Calculated properties

CuHg$_2$GaS$_4$(11$\bar{1}$) (space group Cm, #8); r2SCAN; E$_{surf}$ 0.25 J/m²
NaMgVO$_4$ (space group Pnma, #62); a learned potential, harmonic, on a structure that the potential relaxed and DFT didn't; minimum optical mode frequency at Γ from a machine-learning force field (MLFF, imaginary modes negative) 71 cm⁻¹; maximum phonon frequency at Γ from a machine-learned interatomic potential (no NAC) 953 cm⁻¹; MLIP-predicted frequency of the softest cell-doubling mode (negative for an unstable mode) -25 cm⁻¹; frequency of the most unstable phonon mode with a machine-learned interatomic potential (negative, or 0 if all modes are stable) -25 cm⁻¹; upper limit of the phonon spectrum predicted by an ML potential 996 cm⁻¹
Ca2W3O8 (space group Cm); r2SCAN+rVV10; maximum M$_2$ (longitudinal acoustic mode) 4.88 10⁻¹⁵ s³/kg; maximum Brillouin figure of merit n⁷p²/(ρv) 397 10⁻⁹ m² s/kg; orientation-averaged dn/dp 2.72 10⁻³ per GPa; stress-optical constant C$_{max}$ 9.48 per TPa
Ba$_3$MgIr$_2$O$_9$ (space group P6$_3$/mmc, #194); r2SCAN; mean atomic volume 13.6 Å^3/atom
hexagonal FeGe (space group P6/mmm); r2SCAN+DMFT at 600 K with a fixed double counting; sensitivity of the electrical resistivity to a factor-of-ten decrease in the assumed scattering rate 20 %; electronic contribution to the thermal conductivity of the paramagnetic phase at 600 K (DMFT) 14.4 W/(m K)
ZnCo2O4 (space group Fd-3m); G0W0 from r2SCAN; calculated G0W0 direct quasiparticle gap 2.51 eV
La2Cu7Ga3 (space group P2/m); phonons alone in r2SCAN, at 300 K; mean free path of conduction electrons at 300 K with the r2SCAN meta-GGA 6.5 nm
Y2MoO6 (space group C2/c); an independent-particle absorption spectrum (r2SCAN, shifted to HSE06's gap); calculated optical absorption edge minus bandgap 0.58 eV; birefringence Δn at 589 nm 0.107; n(589 nm) 2.16
Hf$_3$ZrN$_4$ (space group P$\bar{6}$m2, #187); r2SCAN; total magnetic moment per atom 0.00 Bohr magnetons per atom
PdPt$_2$Sb$_2$ (space group R$\bar{3}$m, #166); r2SCAN; B$_0$ 136 GPa
Bi2WO6 (space group Pca21); PBEsol; total magnetic moment per atom 0.00 Bohr magnetons per atom
FeSi-type OsSi (space group P213); r2SCAN; G 88 GPa; Young's modulus of elasticity 234 GPa
LaRhAl6 (space group P4/mmm); r2SCAN; mean atomic volume 19.2 Å^3/atom
ScInS3 (space group Cmc21); r2SCAN; crystal density 3.53 g/cm³; energy relative to the most stable decomposition products 45 meV atom⁻¹; E$_{coh}$ per atom 4.49 eV/atom
HgHS (space group P2$_1$/c, #14); r2SCAN+rVV10; ΔH$_f$ 0.12 eV/atom
cristobalite-type BAsO4 (space group I-4); r2SCAN; mean atomic volume 11.5 Å^3/atom; vs observed: volume 11.26 Å³/atom (diffraction)
Fe3Co4Ga (space group P4/mmm); r2SCAN+DMFT at 600 K with a fixed double counting, paramagnetic, from the conductivity under 0.5 eV; effective plasma frequency ω$_p$ from the DMFT optical spectral weight below 0.5 eV 4.13 eV
CaZn2N2 (space group P-3m1), (01-11) surface; r2SCAN; E$_{surf}$ 1.17 J/m²
Al2TeSe4 (space group I4/m); HSE06; total magnetic moment per atom 0.00 Bohr magnetons per atom
SrIn$_2$O$_4$(100) (space group Pnma, #62); r2SCAN; E$_{surf}$ 1.19 J/m²
CdTeO$_4$(111) (space group Pbcn, #60); r2SCAN; E$_{surf}$ 0.76 J/m²
Ag₂CdGeS₃Se (space group Cm); r2SCAN+rVV10; ΔH$_f$ -0.40 eV/atom
Al$_2$SnTe (space group I$\bar{4}$2d, #122); HSEsol; total magnetic moment per atom 0.00 Bohr magnetons per atom
Ba$_3$ZnAl$_4$(110) (space group Pmmn, #59); r2SCAN; E$_{surf}$ 0.54 J/m²